formula  symmetry  case  expt.  theory  remark  ionisation energy [eV]
In3PAs2  P3m1, No. 156  (11-20) surface plane, 8.5 Å slab  -  PBE+D3(BJ)  -  4.91
Cs2PtH3F3  Fmm2, No. 42  (110) surface plane, 6.2 Å slab  -  HSE06  -  6.26
InSe  Pnnm  (001) surface, 10.3 Å film  -  PBEsol  -  5.35
Hf2TiS6  C2/m, No. 12  two-dimensional (2D) nanosheet, number of layers: 2  -  r²SCAN  -  6.43
Zn2PI  -  two-dimensional (2D) nanosheet  -  HSE06@PBE  doubtful  4.46
PbCdSeTe  R3m, No. 160  (11-20) surface plane, 4.4 Å slab  -  PBE  -  5.23
tetragonal lead(II) oxide  -  two-dimensional (2D) nanosheet, number of layers: 3  -  HSE06@PBE  -  4.88
2H-WS2  P63/mmc  sheet, 1 layer  WS2 (R3m): ionisation energy = 5.74 eV (film, 1 layer)  r²SCAN  -  5.91
Hf2SnS6  -  two-dimensional (2D) nanosheet  -  LAK  -  7.09
FeTi2P2Cl2  Cm, No. 8  (010) surface plane, 8.2 Å slab  -  r²SCAN  doubtful  4.51
InGaSeTe  P3m1, No. 156  two-dimensional (2D) nanosheet, layer count 1  -  PBEsol+D3(BJ)  doubtful  5.13
ZrSiC2  P63mc  (11-20) surface, 8.2 Å film  -  revPBE  -  3.29